Calculated properties

Co6MoTi in P-6m2 was studied in r2SCAN, where its formation energy equals 0.01 eV/atom.
Experimentally, unstrained MgB2 (P6/mmm) has a density of 2.62 g/cm³ (X-ray density). Experimentally, unstrained MgB2 (hexagonal, P6/mmm) has a = 3.086, c = 3.521 Å. AlB2-type MgB2 (-2.4% biaxial strain parallel to (11-20)) was studied in PBEsol, where its lattice constant a equals 3.014 Å, its lattice constant c equals 3.408 Å, its density equals 2.804 g/cm³, its mean distance to the nearest neighbour equals 1.968 Å, its shortest distance from Mg to its first shell of neighbours equals 2.421 Å and its longest distance from Mg to its first shell of neighbours equals 2.456 Å.
Within B3LYP, ScBaGeH in P3m1 (using the BaAlGeH cell parameters) is found to have a computed band gap of 1.96 eV.
Within PBEsol, ordered In0.5Al0.5N in R3m is found to have a lowest optical phonon at the zone centre (negative if imaginary) of 138.6 cm⁻¹, a mean lattice thermal conductivity at 300 K of 81.09 W/(m K), a lattice thermal conductivity across the c axis at 300 K of 90.41 W/(m K), a lattice thermal conductivity along the c axis at 300 K of 62.46 W/(m K) and a mean lattice thermal conductivity at 300 K with a single isotope of each element of 81.96 W/(m K).
Within PET-OMat-S (machine-learned potential), PtSnO2 in R-3m is found to have a volume of 15.1 Å³/atom.
Within PBEsol, SnGe in F-43m is found to have a computed band gap of 0.00 eV.
Within MS2, Pd2Cd3 in P-3m1 is found to have a volume of 19.4 Å³/atom.
CdTi in P4/nmm was studied in PBEsol, where its resistivity times mean free path, ρλ (in the basal plane) equals 12.80 10⁻¹⁶ Ω m² and its resistivity times mean free path, ρλ (along c) equals 19.89 10⁻¹⁶ Ω m².
SnCu2Ag in P-6m2 was studied in PBEsol, where its lattice constant a equals 4.085 Å, its lattice constant c equals 4.800 Å, its density equals 8.469 g/cm³ and its mean distance to the nearest neighbour equals 2.517 Å.
As measured, unstrained AlBaGeH (P3m1) has a volume of 21.32 Å³/atom (300 K, diffraction). AlBaGeH in P3m1 (uniaxial [0001] strain of +0.8%) was studied in PBEsol, where its volume equals 20.8 Å³/atom.
Measurements on GaAs (F-43m) at ambient pressure find a band gap of 1.42 eV (300 K, bulk). Within PBEsol, zinc-blende GaAs in F-43m (at 0.5 GPa) is found to have a computed band gap of 0.48 eV.
Experimentally, unstrained Ir (fcc, Fm-3m) has a resistivity of 4.7 μΩ cm. fcc Ir (+1.5% biaxial strain parallel to (001)) was studied in PBEsol, where its resistivity at 300 K equals 4.9 μΩ cm.
Within PBEsol, Cd2MgTe3 in P3m1 is found to have a volume of 33.9 Å³/atom.
Within PET-OMat-S (machine-learned potential), Al2InNAs2 in I-4m2 (+2% biaxial strain parallel to (001)) is found to have an energy relative to the unstrained cell of 4.938 meV/atom and a mean in-plane stress, positive in tension of 2.012 GPa.
In experiments on NaNCO (R3m), the volume is 13.93 Å³/atom (diffraction). Within MACE-MPA-0 (machine-learned potential), NaNCO in R3m is found to have a volume of 15.0 Å³/atom.
Measurements on ScAs (Fm-3m) find a resistivity of 219 μΩ cm (powder, 300 K, four-lead). Within r2SCAN, rock-salt ScAs in Fm-3m is found to have a resistivity at 300 K of 17.4 μΩ cm.